| Formula | Space group | System | experimental value | Theory | Remark | Result |
|---|---|---|---|---|---|---|
| TiNi5 | F-43m | - | - | r2SCAN | - | K$_0$ 214 GPa |
| Zr5Ru4Cu | P4/mmm | - | - | r2SCAN | - | cell parameter a 3.248 Å; lattice constant c 16.42 Å; ρ 8.857 g/cm³; average nearest-neighbor distance ⟨d$_{NN}$⟩ 2.821 Å; minimum interatomic distance 2.820 Å |
| MgTiCu4 | P4/mmm | - | - | r2SCAN | - | cell parameter a 3.095 Å; lattice constant c 8.477 Å |
| Mg5PdIn | P4/mmm | Cd substituting for In, 1 in 4 | - | r2SCAN | - | cell parameter a 4.576 Å; lattice constant c 7.036 Å; mean dopant–neighbour distance over the 12 closest atoms 3.117 Å; relative change in volume per atom -0.320 % |
| ordered CdS$_{0.2}$Te$_{0.8}$ | Cm | Li-for-Cd substitution ($\mathrm{Li_{Cd}}$) (site 1 of 5), site fraction 1/15 | - | r2SCAN | doubtful | substitution energy E$_{sub}$ -0.1 eV |
| Pd$_3$NiGe$_8$ | C2 | - | - | PET-OMat-S (machine-learned potential) | - | Hill shear modulus 28.06 GPa; Hill-averaged Young's modulus 77.39 GPa; Γ-point frequency of the computational cell's topmost phonon branch 227.4 cm⁻¹; ν (Hill average) 0.379; longitudinal wave velocity of the polycrystalline aggregate 4.336 km s⁻¹; polycrystalline transverse sound velocity 1.913 km s⁻¹ |
| Pt$_3$Pd$_7$(100) surface | C2/m | d$_{slab}$ = 20.6 Å | - | HSEsol | doubtful: it includes the strain energy of another functional's geometry | surface energy γ 2.1 J m-2 |
| TaSe2 | C2/m | - | - | HSE06+D3(BJ) | - | formation enthalpy -0.9 eV atom⁻¹ |
| Y$_5$Ge$_3$ | P6$_3$/mcm | - | - | LDA | - | near-Fermi-level density of states (DOS, window half-width ≈ 0.4 eV) 0.666 states/eV per atom |
| La2Zn6SiGe | Amm2 | - | - | HSE06 | - | polycrystalline transverse sound velocity 3.018 km s⁻¹; Debye temperature from elastic constants 368.9 K |
| Co$_3$Se$_4$O$_{10}$Cl$_2$ | C2/m | Cr-for-Co substitution ($\mathrm{Cr_{Co}}$) (site 2 of 2), site fraction 1/6 | - | PBEsol | doubtful: the cell isn't fully relaxed | total spin magnetic moment of the cell 17 Bohr magnetons; maximum local spin moment 2.451 Bohr magnetons |
| AgCuHgGeS4 | I-4 | - | - | r2SCAN | - | cell parameter a 5.635 Å; lattice constant c 10.79 Å |
| ordered TaMoSe$_{2.5}$Te$_{1.5}$ | P3m1 | neutral Ta antisite on the Mo site ($\mathrm{Ta_{Mo}}$) (next to 6 Se), 36-atom simulation cell | - | HSE06 | - | near-Fermi-level density of states (DOS, window half-width ≈ 0.4 eV) 0.211 states/eV per atom; spin polarisation in the vicinity of the Fermi level -15.21 %; maximum local spin moment 0.514 Bohr magnetons |
| TaMo$_2$W$_6$ | Imm2 | - | - | SevenNet-0 (machine-learned potential) | - | K$_0$ 268 GPa |
| CrPd6Sn | P4/mmm | neutral Pd vacancy (next to 8 Pd and 4 Sn), 32-atom cell, from the pure elements | - | MACE-MPA-0 (machine-learned potential) | - | ΔE$_f$ 0.9 eV |
| MgZn4O5 | Immm | (010) surface, 8.5 Å film | - | SevenNet-l3i5 (machine-learned potential) | - | surface energy γ 0.6 J m-2 |
| CoNi$_2$Al$_4$ | R$\bar{3}$m | - | - | vdW-DF-cx | - | near-Fermi-level density of states (DOS, window half-width ≈ 0.4 eV) 0.283 states/eV per atom |
| rock-salt manganese(II) sulfide | - | - | bulk modulus = 74 GPa (powder, X-ray diffraction in a diamond anvil cell) | PET-OMat-S (machine-learned potential) | - | K$_0$ 62 GPa |
| Y$_2$SnTe$_4$ | C2/m | - | - | HSE12s+SOC | - | calculated E$_g$ (direct) 1.347 eV |
| Mg$_3$Ir$_2$RhSn$_3$ | P$\bar{6}$2m | - | - | r2SCAN+SOC | - | near-Fermi-level density of states (DOS, window half-width ≈ 0.4 eV) 0.403 states/eV per atom |
| Sc$_5$GeTe$_4$(100) surface | I4/m | d$_{slab}$ = 18.2 Å | - | LDA | - | work function Φ 3.6 eV |
| InSiTe$_3$ | C2/m | 2D slab, number of layers: 2 | - | TM | - | calculated E$_g$ (direct) 0.915 eV |
| ordered Mg$_{0.25}$Cd$_{0.75}$Te | Pm | neutral Mg monovacancy ($\mathrm{V_{Mg}}$), 32-atom simulation cell | - | HSE06 | - | calculated energy separation between the highest filled and lowest empty states 0.000 eV |
| Ga2GeS | I-42d | (110) surface, 11.9 Å film | - | r2SCAN | - | valence band maximum below the vacuum level 5.1 eV |